How well do first-principles methods describe Na4B2O5 (C2/c)?

Volume
- calculated, the RPA on the volume (on PBEsol's orbitals): 11.28 Å³/atom
- calculated, r2SCAN: 11.18 Å³/atom
- calculated, PBE: 11.81 Å³/atom
- calculated, PET-MAD-S 1.6 (machine-learned potential): 11.14 Å³/atom
- calculated, HSE06: 12.97 Å³/atom
- calculated, MACE-MPA-0 (machine-learned potential): 11.93 Å³/atom
- expt.: 11.42 Å³/atom (diffraction)